First-principles data

Formula, Space group, System, measured, Functional, Remark, Volume [Å³/atom]
w-BN, -, uniaxially strained by -1.2% along [1-100], unstrained BN (F-43m): volume = 5.91 Å³/atom (diffraction), DFT (LDA), -, 5.7
tetragonal strontium niobium tin oxide (Sr2NbSnO6), P4/mmm, at a pressure of 12 GPa, -, rev-vdW-DF2, -, 12.9
RbBe2BO3F2, R32, -, "volume = 12.53 Å³/atom (293 K, diffraction)", DFT (PBEsol), -, 12.6
monoclinic Ge2As2STe4, Cm, -, -, SevenNet-l3i5 (machine-learned potential), -, 27.9
orthorhombic barium copper oxide (BaCu3O4), Cmmm, (001) in-plane biaxial strain of +3%, unstrained BaCu3O4 (Cmmm): volume = 14.80 Å³/atom (diffraction), DFT (PBE), -, 16.0
trigonal yttrium titanium aluminum oxide (Y3Ti2AlO9), P-3m1, -, -, MACE-MPA-0 (machine-learned potential), -, 11.3
PbGe2C, P3m1, -, -, rev-vdW-DF2, -, 20.1
monoclinic AgAsO2, C2, uniaxially strained by +1.5% along [001], -, PET-OMat-S (machine-learned potential), -, 17.5
trigonal lanthanum yttrium scandium oxide (La2YScO6), P3m1, -, -, MACE-MPA-0 (machine-learned potential), -, 14.7
tetragonal potassium palladium chloride (K2PdCl4), P4/mmm, (001) in-plane biaxial strain of +1.5%, unstrained K2PdCl4 (P4/mmm): volume = 28.77 Å³/atom (diffraction), DFT (r2SCAN), -, 29.7
Ba2CaTeO6, Fm-3m, at 12 GPa, -, r2SCAN+SOC, -, 13.7
monoclinic sodium zinc tin oxide (Na2ZnSnO4), C2/m, -, -, MACE-MPA-0+D3(BJ) (machine-learned potential), -, 11.6
Mo3SnS4Se4, Pmm2, -0.75% biaxial strain in the (010) plane, -, PBE+D3(BJ), -, 19.7
tetragonal cadmium oxide (CdO), P4_2/mnm, -, CdO (Fm-3m): volume = 12.94 Å³/atom (diffraction), CHGNet 0.3.0 (machine-learned potential), -, 17.7
tetragonal barium silicide (Ba3Si4), P4_2/mnm, (110) in-plane biaxial strain of +0.75%, -, PET-MAD-S 1.6+D3(BJ) (machine-learned potential), -, 30.5
WC-type VN, P-6m2, at a pressure of 9 GPa, VN (Fm-3m) at ambient pressure: volume = 8.77 Å³/atom (diffraction), DFT (PBEsol), -, 8.2
trigonal ordered SnSe1.25Te0.75, P3m1, -, -, PBE+D3(BJ), -, 27.3
alpha-NiS, P63/mmc, -, "volume = 13.71 Å³/atom (300 K, diffraction)", DFT (PBEsol), -, 12.7
hexagonal MoSSe, P6_3mc, -, -, GFN1-xTB (tight binding), doubtful: it relaxed to a cell whose proportions differ from the given one's by over 8%, 18.9
InAl3P2As2, Pmm2, +1.5% biaxial strain in the (010) plane, -, DFT (PBEsol), -, 23.3
FeI2, P-3m1, +1% uniaxial strain along [11-20], -, rev-vdW-DF2, -, 30.1
monoclinic silver thallium cobalt fluoride (AgTl2CoF6), C2/m, -, -, PBE+U, -, 16.1
ZrTi3O8, C222, +3% uniaxial strain along [001], -, PET-OMat-S (machine-learned potential), -, 12.5
monoclinic ordered Si2.5Ge0.5Sb4, Cc, -, -, DFT (LDA), -, 28.5
trigonal GeSi2, P3m1, -, -, PET-OMAD-S (machine-learned potential), -, 20.8
tetragonal SrWO4, -, uniaxially strained by +1.2% along [001], -, DFT (PBEsol), -, 14.6
tetragonal LuNi2B2C, I4/mmm, -, -, optB88-vdW, -, 10.7
In2PSb, P3m1, -, -, optB88-vdW, -, 31.7
beta-NaS, -, -, NaS (R-3m): volume = 26.23 Å³/atom (diffraction), CHGNet 0.3.0 (machine-learned potential), -, 23.1
monoclinic SbBr3, C2/m, uniaxially strained by -1.6% along [100], unstrained SbBr3 (P212121): volume = 34.39 Å³/atom (diffraction), r2SCAN+D4, -, 34.0
KLaSn2O6, P4/mmm, at 2.5 GPa, -, DFT (PBE), -, 13.6
MgCdPb2O4, P4mm, -, -, DFT (LDA), -, 16.7